DFT results

| compound | space group | system | expt. | functional | remark | result |
|---|---|---|---|---|---|---|
| BiAlScLiO6 | R3, no. 146 | - | - | MACE-MPA-0+D3(BJ) (machine-learned potential) | - | elastic stiffness constant C44 65.67 GPa; highest phonon frequency at q = 0 for the cell used in the calculation 646.9 1/cm; LiSc2BiO6–LiAl2BiO6 mixing energy (R3 endmembers as reference) 23.98 meV per atom; polycrystalline Poisson's ratio ν (Hill average) 0.290; polycrystalline longitudinal sound velocity 6.214 km s⁻¹; transverse wave speed cT in a polycrystalline solid 3.380 km s⁻¹ |
| ZnLaSi | P63/mmc, no. 194 | - | - | DFT-LDA | - | enthalpy of formation -0.66 eV atom⁻¹ |
| MnCd3O4 | Pmmm | - | - | HSE12s | - | maximum local spin moment 4.535 μB |
| ordered AlP0.5Sb0.5 | R3m, no. 160 | -1.2% isotropic strain within the (0001) plane | - | LAK | - | average volume per atom 25.0 Å^3/atom |
| Sn2Ge3Se2Te2S | Cm | - | - | PET-OMat-S (machine-learned potential) | - | enthalpy of formation -0.21 eV atom⁻¹ |
| TiNbAl | Imm2 | - | - | r2SCAN meta-GGA | - | electronic density of states near the Fermi level (within about 0.2 eV) 0.922 states/eV per atom; mean carrier speed at the Fermi energy 3.107 10⁵ m/s; unscreened plasma energy averaged over polarisation directions 4.212 eV; direction-averaged resistivity scaling figure of merit (ρ0λ) 10.32 10⁻¹⁶ Ω m² |
| CuNiSr2 | R3m, no. 160 | - | - | MACE-MPA-0 (machine-learned potential) | - | modulus of rigidity (Hill average) 12.96 GPa; Young's modulus (Voigt–Reuss–Hill average) 33.35 GPa; elastic stiffness constant C11 58.51 GPa; elastic stiffness constant C12 21.23 GPa; elastic stiffness constant C13 11.50 GPa; elastic stiffness constant C33 37.51 GPa |
| CuYS2 | P2/m, no. 10 | - | CuYS2 (Pnma): volume = 21.06 Å³/atom (diffraction) | DFT (PBEsol) | - | average volume per atom 19.6 Å^3/atom |
| GaNi4Lu | F-43m, no. 216 | - | - | HSE06 hybrid DFT | - | lowest Γ-point phonon frequency excluding acoustic modes (imaginary reported as negative) 98.82 1/cm |
| ordered In0.5Al0.5N | P3m1, no. 156 | +1% biaxial strain in (11-20), no Poisson relaxation | In0.5Al0.5N (alloy, wurtzite, P63mc): optical gap = 2.56 eV (film, sputtered on sapphire, degenerate n-type 10^20-10^21 cm-3, Burstein-Moss shifted) | GW (G0W0 from r²SCAN) | - | computed band gap 2.01 eV |
| Sr3SeTe2 | P-3m1 | - | - | PBEsol+D3(BJ) | doubtful: it includes the strain energy of another functional's geometry | enthalpy of formation -1.84 eV atom⁻¹ |
| Nb4N2SnS | P-6m2, no. 187 | lattice parameters set to Nb4B2SnS values | - | TM | - | electronic density of states near the Fermi level (within about 0.2 eV) 0.757 states/eV per atom |
| Zn2Hg2CdS5 | R3m, no. 160 | - | - | vdW-DF | - | computed band gap 0.45 eV |
| Nb2W5 | R-3m | +1% biaxial strain in the (0001) plane, other dimensions held | - | r2SCAN meta-GGA | - | electronic density of states near the Fermi level (within about 0.2 eV) 0.376 states/eV per atom; energy difference ΔE with respect to the unstrained lattice 6.187 meV per atom; average of the two in-plane principal stresses (tension taken as positive) 5.940 GPa |
| Pt3P2 | P-4m2, no. 115 | - | - | r2SCAN meta-GGA | - | enthalpy of formation -0.28 eV atom⁻¹ |
| ordered YHg0.75Zn0.25 | P4/mmm, no. 123 | P = 8 GPa | - | OFR2 | - | electronic density of states near the Fermi level (within about 0.2 eV) 0.896 states/eV per atom |